DFT results

With r2SCAN, we obtain for post-perovskite CaIrO3 (remark: the magnetic order is undecided) a net spin moment of 0.00 μ_B/atom. When it is measured, the saturation moment per atom is 0.008 μB (polycrystal, 5 K, SQUID magnetometry). With r2SCAN, we obtain for a (10-12)-oriented HfO6SbSc surface in P312 a surface energy γ of 1.13 J/m2. With r2SCAN+rVV10, we obtain for BiTeZr3 in P21/m a net spin moment of 0.00 μ_B/atom. With r2SCAN, we obtain for Fe3Pt in P63/mmc a volume of 13.2 Å3/atom. In experiments on Fe3Pt (Pm-3m), the volume is 12.97 Å³/atom (diffraction). Calculations on Zn2SiO4 in Pbca with HSE06 yield a computed minimum direct band gap of 4.65 eV. As measured, Zn2SiO4 (willemite, R-3) has a band gap of 5.4 eV. Calculations on GaNaTe2 in I4/mcm with HSE06 yield a computed band gap Eg of 0.93 eV. Calculations on HfMn3 in P3m1 with r2SCAN yield a crystal density of 9.16 g/cc, a decomposition energy ΔEd (compound minus competing phases) of 36 meV atom⁻¹, an E_coh of 4.12 eV/atom and a Fermi-level density of states of 0.57 per eV per atom. With r2SCAN+rVV10, we obtain for a (010)-oriented arsenopyrite-type AsFeTe surface (spin polarization neglected) a surface energy γ of 1.32 J/m2. With Boltzmann equation in r2SCAN+rVV10, we obtain for RbCd4P3 in P4/mmm a fractional contribution of intermode tunnelling to κph at T = 300 K from the phonon Boltzmann equation in r2SCAN of 11.55 %, a κL,max/κL,min at 300 K (r2SCAN, BTE) of 3.06, a worst-direction phonon thermal conductivity kph at 300 K (Boltzmann transport, r2SCAN) of 0.52 W m⁻¹ K⁻¹, an average relative linewidth ⟨Γ/ω⟩ at 300 K from the r2SCAN phonon Boltzmann equation of 4.90 % and an average lattice thermal conductivity at 300 K from the Boltzmann transport equation with r2SCAN of 1.23 W m⁻¹ K⁻¹. Calculations on SeTe in P1 with r2SCAN with independent particles and HSE06's gap yield a polarization anisotropy of the absorption onset of 0.31 eV, an electronic contribution to the relative permittivity at the independent-particle level of 27.62, a maximum theoretical power conversion efficiency (PCE) of a solar absorber layer 500 nm thick of 22.0 % and an abs. coeff. (589 nm) of 95.47 per μm. With r2SCAN, we obtain for BaSc2Si3O10 in P21/m a ΔEf of -3.39 eV/atom. With r2SCAN, we obtain for Ag3Zr2 in P4/nmm a maximum local moment m_max of 0.32 Bohr magnetons, a Js of 0.00 T, a magnitude of the spin polarisation of the Fermi-level density of states of 0.00 % and an energy gain of the FM state over the most stable alternative spin configuration of -4 meV per magnetic atom.